Calculated properties

compound  symmetry  case  theory  remark  result  expt.
PtLu2Li  Fm-3m  +0.8% uniaxial strain along [001]  SevenNet-l3i5 (machine-learned potential)  -  E_strained − E_unstrained 0.206 meV per atom; σ (uniaxial, tension positive) 0.406 GPa  -
Al2GaAs3  I-4m2  -  GGA-PBEsol  -  theoretical energy band gap 1.06 eV  -
NiCrF4  Cmmm  -  GGA-PBEsol  not the ground state  net magnetization 0.85 Bohr magnetons per atom  -
Ti2BiNaO6  P4mm  at 2 GPa  DFT-LDA  -  relative volume change -1.710 %  -
NaAu2  Fd-3m  at 5 GPa  GGA-PBEsol  doubtful  density of electronic states g(E) within roughly 0.2 eV on either side of the Fermi level 0.218 states/eV per atom  -
OsGdB4  Pbam  -  PBE+U  -  net magnetization 1.17 Bohr magnetons per atom  -
cubic perovskite CaSnO3  Pm-3m  -  WC  -  theoretical energy band gap 2.07 eV  CaSnO3 (orthorhombic perovskite): band gap 4.4 eV
Hf2ZrTiO8  P-42m  -0.75% uniaxial strain along [100]  DFT-LDA  doubtful  CBM effective mass 1.96 m_0  -
Ge2SbGaTe5  P3m1  -0.5% biaxial strain in the (0001) plane  vdW-DF-cx  -  density of electronic states g(E) within roughly 0.2 eV on either side of the Fermi level 0.296 states/eV per atom  -
Ni5Pt4Fe2Mn  P4mm  -  GGA-PBE  -  density of electronic states g(E) within roughly 0.4 eV on either side of the Fermi level 0.858 states/eV per atom; spin polarization P close to the Fermi level -33.45 %; maximum atom-resolved spin moment 3.364 μ_B  -
rock-salt GaAs  Fm-3m  -  DFT-LDA  -  atomic volume 18.6 Å^3/atom  GaAs (F-43m): volume 22.59 Å³/atom (diffraction)
TlMo6S8  R-3  -  GFN1-xTB (tight binding)  -  atomic volume 20.3 Å^3/atom  -
Zn2MgCdSe4  P-42m  +1.6% biaxial strain in the (110) plane  GGA-PBE  -  directionally averaged hole effective mass (harmonic mean) 0.268 m_0; E_strained − E_unstrained 3.511 meV per atom; mean in-plane stress σ_∥ (positive = tensile) 1.438 GPa  -
cubic perovskite CaCsF3  Pm-3m  -  DFT-LDA  -  VRH Poisson's ratio 0.280; longitudinal wave speed c_L in a polycrystal 4.991 km s⁻¹; polycrystalline transverse sound velocity 2.759 km s⁻¹; Debye temperature Θ_D from the average sound velocity 354.7 K  -
HfSi2N4  R3m  -2% biaxial strain in the (11-20) plane  GGA-PBEsol  -  cell parameter along the c axis 14.49 Å; density 6.996 g/cm³; mean distance to the closest neighbouring atom 1.853 Å; shortest Hf–neighbor distance in the first coordination shell 1.966 Å; maximum first-shell bond length around hafnium 2.117 Å; perpendicular strain ε_⊥ along the (11-20) normal 1.987 %  -
SnK4S4  P-43m  -1.5% biaxial strain in the (001) plane  GGA-PBE  -  E_strained − E_unstrained 1.646 meV per atom; mean in-plane stress σ_∥ (positive = tensile) -0.534 GPa  -
Mg2GeSiN4  P2_1  -0.5% biaxial strain in the (010) plane  GGA-PBEsol  -  maximum first-shell bond length around silicon 1.763 Å; perpendicular strain ε_⊥ along the (010) normal 0.319 %  -
Mg3SiO5  R3m  -  SevenNet-l3i5 (machine-learned potential)  -  atomic volume 11.1 Å^3/atom  -
Pb2TiTaO6  P4/mmm  -0.5% uniaxial strain along [100]  SevenNet-l3i5 (machine-learned potential)  -  E_strained − E_unstrained 0.264 meV per atom; σ (uniaxial, tension positive) -1.295 GPa  -
TiZrPb2O6  Pmm2  +1.5% biaxial strain in the (010) plane  DFT-LDA  -  E_strained − E_unstrained 3.931 meV per atom; mean in-plane stress σ_∥ (positive = tensile) 3.003 GPa  -
Al5Ni2  R-3m  -  LAK  -  density of electronic states g(E) within roughly 0.2 eV on either side of the Fermi level 0.323 states/eV per atom  -
Ruddlesden–Popper FeSr2O3F  -  spins alternating (001) planes  r²SCAN  -  net magnetization 0.00 Bohr magnetons per atom  -
Ga3Al2N3As2  R3m  -  DFT-LDA  -  theoretical energy band gap 0.00 eV  -
AlInCu2O4  P-3m1  +3.6% uniaxial strain along [1-100]  GGA-PBE  -  atomic volume 12.4 Å^3/atom  -